[TPSS] Pb2VSr (I4/mmm, #139): density of states within about 0.2 eV of the Fermi level = 0.909 states/eV per atom
[vdW-DF-C09] IrSr2O2S2 (Imm2, #44): density of states within about 0.2 eV of the Fermi level = 0.437 states/eV per atom, largest spin moment on one atom = 0.000 μB
[PBE] La3Ni2Sn7 (Cmmm): largest spin moment on one atom = 0.000 μB
[r²SCAN+rVV10] double perovskite MoMnBa2O6: largest spin moment on one atom = 4.439 μB; vs experiment: ordered moment 3.87 μB (for Mn, 1.5 K, neutron powder diffraction)
[PBEsol] Nb3TaCN3 (Pmm2, #25), +0.5% uniaxial strain along [001]: density of states within about 0.2 eV of the Fermi level = 0.374 states/eV per atom, energy relative to the unstrained cell = 0.375 meV/atom, uniaxial stress, positive in tension = 2.306 GPa
[MACE-MPA-0 (machine-learned potential)] CaMnAsBi (I4/mmm, #139), +4.5% biaxial strain in the (001) plane: energy relative to the unstrained cell = 23.82 meV/atom, mean in-plane stress, positive in tension = 3.046 GPa
[PBEsol] WTaAs2 (Pmm2, #25), -0.5% uniaxial strain along [001]: volume = 16.5 Å³ per atom
[PBEsol] NbTaCN (P4/mmm, #123), -2.4% biaxial strain in the (100) plane: density of states within about 0.2 eV of the Fermi level = 0.383 states/eV per atom, mean Fermi velocity = 8.873 10⁵ m/s, energy relative to the unstrained cell = 25.92 meV/atom, mean in-plane stress, positive in tension = -16.14 GPa
[PBE+D3(BJ)] BiSbSeTe2 (Cm, #8), +1.5% biaxial strain in the (001) plane: volume = 31.1 Å³ per atom
[PET-OMAD-S (machine-learned potential)] In2Ba (P4/nmm, #129), -4.5% uniaxial strain along [110]: volume = 32.4 Å³ per atom
[PBE+D2] Co2OS (P-4m2), spins ferromagnetic: magnetic moment = 0.47 μB per atom
[PBE] NbSe2, sheet, +1.5% biaxial strain in its plane (remark: without LO-TO splitting): highest zone-center phonon = 275 cm⁻¹
[rSCAN] Li2GeMoO6 (R-3), at 6 GPa (remark: doubtful): electron effective mass = 1.57 electron masses
[SevenNet-0 (machine-learned potential)] L10 PdPt (P4/mmm): lowest optical phonon at the zone centre (negative if imaginary) = 77.61 cm⁻¹
[MACE-MPA-0 (machine-learned potential)] ordered Na0.5Li0.5VSe2 (P2/m, #10), -0.75% uniaxial strain along [001]: energy relative to the unstrained cell = 0.167 meV/atom, uniaxial stress, positive in tension = -0.353 GPa
[r²SCAN] FeLiP (P4/nmm, #129): density of states within about 0.2 eV of the Fermi level = 0.481 states/eV per atom
[PBE] Nb3Zr2N5 (I4/mmm, #139): density of states within about 0.2 eV of the Fermi level = 0.410 states/eV per atom
[PBE] ordered Hf0.5Ti0.5N (P4/mmm, #123), +1.2% shear strain between [100] and [001]: mean distance to the nearest neighbour = 2.208 Å, shortest distance from Ti to its first shell of neighbours = 2.208 Å, longest distance from Ti to its first shell of neighbours = 2.215 Å
[PBE] AgFeOTe (R3m) (remark: not the ground state): magnetic moment = 0.95 μB per atom
[MACE-MPA-0 (machine-learned potential)] ordered RbTa0.5Nb0.5O3 (P4/mmm, #123) (remark: without LO-TO splitting): highest zone-center phonon = 766 cm⁻¹
[PBEsol] Mo2RuCuAl8 (Pmm2), -2% biaxial strain in the (001) plane: density of states within about 0.4 eV of the Fermi level = 0.465 states/eV per atom, energy relative to the unstrained cell = 14.52 meV/atom, mean in-plane stress, positive in tension = -6.920 GPa
[LAK] LiAlTi2O6 (Pmm2) (remark: doubtful: the cells may differ in a second way, such as a distortion that only some of them made, so their differences needn't come from the stated change): electron effective mass = 2.04 electron masses
[PBE] double perovskite NbScBa2O6 (Fm-3m, #225): volume = 14.3 Å³ per atom
[r²SCAN] LuYSi2O7 (C2, #5): electron effective mass = 0.49 electron masses